## orthorhombic Ta<sub>2</sub>RuAl (Immm, #71)
PBEsol results
remark: without LO-TO splitting
highest-frequency Γ mode without LO–TO splitting: 307 cm-1

## zinc aluminate spinel (Fd-3m, #227), ε<sub>biax</sub> = -2% in the (110) plane
r²SCAN results
remark: without LO-TO splitting
highest-frequency Γ mode without LO–TO splitting: 806 cm-1
lab value: unstrained ZnAl2O4 (Fd-3m): highest zone-centre phonon 758 cm⁻¹ (single crystal, Raman)

## orthorhombic Na<sub>2</sub>SiP<sub>2</sub> (Ibam, #72)
PBEsol results
remark: without LO-TO splitting
highest-frequency Γ mode without LO–TO splitting: 498 cm-1

## monoclinic MgPbSn<sub>2</sub>S<sub>3</sub>Se (Pm, #6)
PET-OMAD-S (machine-learned potential) results
remark: without LO-TO splitting
highest-frequency Γ mode without LO–TO splitting: 233 cm-1

## W2InGaO8 (Imm2), at 4.5 GPa
PBEsol results
remark: without LO-TO splitting
highest-frequency Γ mode without LO–TO splitting: 785 cm-1

## RaMgBiH (P3m1)
HSE06 results
remark: without LO-TO splitting
highest-frequency Γ mode without LO–TO splitting: 1051 cm-1

## monoclinic CsRb<sub>2</sub>Ir<sub>3</sub>S<sub>6</sub> (Cm, #8), ε<sub>biax</sub> = +2% in the (001) plane
PBEsol results
remark: without LO-TO splitting
highest-frequency Γ mode without LO–TO splitting: 363 cm-1

## tetragonal Sr<sub>2</sub>Fe<sub>2</sub>OS<sub>2</sub>Cl<sub>2</sub> (I4/mmm, #139), uniaxial [001] strain of -2%
MACE-MPA-0 (machine-learned potential) results
remark: without LO-TO splitting
highest-frequency Γ mode without LO–TO splitting: 282 cm-1

## Cs3KTe2 (P-4m2)
PBEsol results
remark: without LO-TO splitting
highest-frequency Γ mode without LO–TO splitting: 91 cm-1

## trigonal Li<sub>2</sub>SnF<sub>6</sub> (lithium hexafluorostannate) (P-31m, #162)
PBEsol results
remark: without LO-TO splitting
highest-frequency Γ mode without LO–TO splitting: 550 cm-1

## L12 Au<sub>3</sub>Cu
MACE-MPA-0 (machine-learned potential) results
remark: without LO-TO splitting
highest-frequency Γ mode without LO–TO splitting: 147 cm-1

## tetragonal HfZrIn (P4/nmm, #129), ε<sub>biax</sub> = -3.6% in the (110) plane
PET-OMat-S (machine-learned potential) results
remark: without LO-TO splitting
highest-frequency Γ mode without LO–TO splitting: 214 cm-1

## cubic PdPtGe (F-43m, #216)
PBEsol results
remark: without LO-TO splitting
highest-frequency Γ mode without LO–TO splitting: 225 cm-1

## cubic Sr<sub>6</sub>ZrO<sub>8</sub> (Fm-3m, #225)
PET-OMAD-S (machine-learned potential) results
remark: without LO-TO splitting
highest-frequency Γ mode without LO–TO splitting: 549 cm-1

## tetragonal TiTaSb (I4/mmm, #139), strained +3.6% in shear between [001] and [110]
PBEsol results
remark: without LO-TO splitting
highest-frequency Γ mode without LO–TO splitting: 249 cm-1

## orthorhombic KLaSn<sub>2</sub>O<sub>6</sub> (Imm2, #44)
MACE-MPA-0 (machine-learned potential) results
remark: without LO-TO splitting
highest-frequency Γ mode without LO–TO splitting: 696 cm-1

## orthorhombic RbInSe (Cmcm, #63)
PBEsol results
remark: without LO-TO splitting
highest-frequency Γ mode without LO–TO splitting: 179 cm-1

## trigonal Ba<sub>2</sub>CdO<sub>3</sub> (P-3m1, #164)
PBEsol results
remark: without LO-TO splitting
highest-frequency Γ mode without LO–TO splitting: 406 cm-1

## cubic tin dioxide (Pa-3, #205), uniaxial [111] strain of -0.5%
PET-MAD-S 1.6 (machine-learned potential) results
remark: without LO-TO splitting
highest-frequency Γ mode without LO–TO splitting: 665 cm-1
lab value: unstrained SnO2 (rutile, P42/mnm): highest zone-centre phonon 777 cm⁻¹ (single crystal, B2g mode)

## trigonal Si<sub>3</sub>C (P-3m1, #164)
CHGNet 0.3.0 (machine-learned potential) results
remark: doubtful: it relaxed to a cell whose proportions differ from the given one's by over 8%; without LO-TO splitting
highest-frequency Γ mode without LO–TO splitting: 661 cm-1

## tetragonal BaCa<sub>3</sub>S<sub>4</sub> (P4/mmm, #123), external pressure of 2 GPa
PBEsol results
remark: without LO-TO splitting
highest-frequency Γ mode without LO–TO splitting: 298 cm-1

## hexagonal Zr<sub>3</sub>W<sub>3</sub>Ge<sub>2</sub>Si (P-62m, #189)
r²SCAN results
remark: without LO-TO splitting
highest-frequency Γ mode without LO–TO splitting: 426 cm-1

## tetragonal CuGa<sub>2</sub>AsTe<sub>2</sub> (I-4m2, #119)
LDA results
remark: without LO-TO splitting
highest-frequency Γ mode without LO–TO splitting: 257 cm-1

## trigonal Ga<sub>4</sub>NP<sub>2</sub>Sb (P3m1, #156), uniaxial [1-100] strain of +1%
r²SCAN results
remark: without LO-TO splitting
highest-frequency Γ mode without LO–TO splitting: 601 cm-1

## orthorhombic Zn<sub>4</sub>S<sub>3</sub>Se (Pmm2, #25)
PBEsol results
remark: without LO-TO splitting
highest-frequency Γ mode without LO–TO splitting: 328 cm-1

## SiGeO4 (Pnc2)
r²SCAN+D3(BJ)-ATM results
remark: without LO-TO splitting
highest-frequency Γ mode without LO–TO splitting: 884 cm-1

## rhombohedral BaAuH<sub>3</sub> (R3m, #160)
SG4 results
remark: without LO-TO splitting
highest-frequency Γ mode without LO–TO splitting: 1597 cm-1

## NiCuAl (Cmcm)
PBEsol results
remark: without LO-TO splitting
highest-frequency Γ mode without LO–TO splitting: 344 cm-1

## orthorhombic Pt<sub>3</sub>GeSi<sub>2</sub> (C222, #21)
HSE06 results
remark: doubtful; without LO-TO splitting
highest-frequency Γ mode without LO–TO splitting: 373 cm-1

## Zn2SCl2 (P-3m1)
HSE06+D3 results
remark: without LO-TO splitting
highest-frequency Γ mode without LO–TO splitting: 296 cm-1

## trigonal MgZn<sub>7</sub>O<sub>8</sub> (P3m1, #156), ε<sub>biax</sub> = -1.5% in the (0001) plane
PBEsol results
remark: without LO-TO splitting
highest-frequency Γ mode without LO–TO splitting: 558 cm-1

## orthorhombic Sn<sub>2</sub>GeSiO<sub>8</sub> (Cmm2, #35)
PET-OMAD-S (machine-learned potential) results
remark: without LO-TO splitting
highest-frequency Γ mode without LO–TO splitting: 805 cm-1